{"compound": "Ni₃SeO₆", "space_group": "No. 146", "method": "r2SCAN+U", "largest atom-resolved magnetic moment [μB]": 1.68, "Js [T]": 0.00, "energetic preference for ferromagnetism over the lowest-lying alternative ordering [meV per magnetic atom]": -14}
{"compound": "Y4N3", "space_group": "R-3m", "method": "DFT (r2SCAN)", "largest atom-resolved magnetic moment [μB]": 0.08, "Js [T]": 0.00, "spin polarization ratio at the Fermi energy (absolute value) [%]": 0.00}
{"compound": "VFe₂B₄", "space_group": "No. 71", "method": "DFT (r2SCAN)", "largest atom-resolved magnetic moment [μB]": 2.15, "Js [T]": 0.00, "spin polarization ratio at the Fermi energy (absolute value) [%]": 0.00, "energetic preference for ferromagnetism over the lowest-lying alternative ordering [meV per magnetic atom]": -21}
{"compound": "FeCo₄Ni₈", "space_group": "No. 87", "method": "DFT (r2SCAN)", "largest atom-resolved magnetic moment [μB]": 3.12, "Js [T]": 1.35, "spin polarization ratio at the Fermi energy (absolute value) [%]": 61, "energetic preference for ferromagnetism over the lowest-lying alternative ordering [meV per magnetic atom]": 76}
{"compound": "Zr2Rh3Pd3", "space_group": "Pmmm", "method": "DFT (r2SCAN)", "largest atom-resolved magnetic moment [μB]": 0.34, "Js [T]": 0.10, "spin polarization ratio at the Fermi energy (absolute value) [%]": 9, "energetic preference for ferromagnetism over the lowest-lying alternative ordering [meV per magnetic atom]": 4}
{"compound": "CeS", "space_group": "Fm-3m", "method": "DFT (r2SCAN)", "largest atom-resolved magnetic moment [μB]": 1.03, "Js [T]": 0.00, "spin polarization ratio at the Fermi energy (absolute value) [%]": 0.00, "energetic preference for ferromagnetism over the lowest-lying alternative ordering [meV per magnetic atom]": -13, "experiment": "ordered moment 0.57 μB (cubic, for Ce, 4.2 K)"}
{"compound": "Fe2WO6", "space_group": "Pbcn", "method": "r2SCAN+U", "largest atom-resolved magnetic moment [μB]": 3.96, "Js [T]": 0.00, "energetic preference for ferromagnetism over the lowest-lying alternative ordering [meV per magnetic atom]": -97}
{"compound": "Sc₃MoN₄", "space_group": "No. 13", "method": "DFT (r2SCAN)", "largest atom-resolved magnetic moment [μB]": 0.93, "Js [T]": 0.00}
{"compound": "Tl₂Cr₃Te₆", "space_group": "No. 12", "method": "DFT (r2SCAN)", "remark": "the magnetic order is undecided", "largest atom-resolved magnetic moment [μB]": 3.17, "Js [T]": 0.30, "spin polarization ratio at the Fermi energy (absolute value) [%]": 33, "energetic preference for ferromagnetism over the lowest-lying alternative ordering [meV per magnetic atom]": 3}
{"compound": "NaMnCl₃", "space_group": "No. 148", "method": "r2SCAN+U", "remark": "the magnetic order is undecided", "largest atom-resolved magnetic moment [μB]": 4.50, "Js [T]": 0.00, "energetic preference for ferromagnetism over the lowest-lying alternative ordering [meV per magnetic atom]": 0.0}
{"compound": "perovskite Mn₂CrSbO₆", "method": "DFT (r2SCAN)", "largest atom-resolved magnetic moment [μB]": 4.15, "Js [T]": 0.00, "energetic preference for ferromagnetism over the lowest-lying alternative ordering [meV per magnetic atom]": -33, "experiment": "ordered moment 4.8 μB (for Mn, 2 K, neutron powder diffraction)"}
{"compound": "hexagonal MnNiGe", "space_group": "P63/mmc", "method": "DFT (r2SCAN)", "largest atom-resolved magnetic moment [μB]": 3.76, "Js [T]": 0.00, "spin polarization ratio at the Fermi energy (absolute value) [%]": 0.00, "energetic preference for ferromagnetism over the lowest-lying alternative ordering [meV per magnetic atom]": -17}
{"compound": "MgMnTe₂", "space_group": "No. 166", "method": "DFT (r2SCAN)", "largest atom-resolved magnetic moment [μB]": 4.51, "Js [T]": 0.00, "energetic preference for ferromagnetism over the lowest-lying alternative ordering [meV per magnetic atom]": -21}
{"compound": "V₄MoMn", "space_group": "No. 123", "method": "DFT (r2SCAN)", "largest atom-resolved magnetic moment [μB]": 2.16, "Js [T]": 0.00, "spin polarization ratio at the Fermi energy (absolute value) [%]": 0.00}
{"compound": "Na₄CuO₃", "space_group": "No. 9", "method": "r2SCAN+U", "remark": "the magnetic order is undecided", "largest atom-resolved magnetic moment [μB]": 0.59, "Js [T]": 0.10, "energetic preference for ferromagnetism over the lowest-lying alternative ordering [meV per magnetic atom]": 0.0}
{"compound": "Na3Cu2FeO6", "space_group": "C2/m", "method": "r2SCAN+U", "largest atom-resolved magnetic moment [μB]": 4.01, "Js [T]": 0.00, "energetic preference for ferromagnetism over the lowest-lying alternative ordering [meV per magnetic atom]": -2}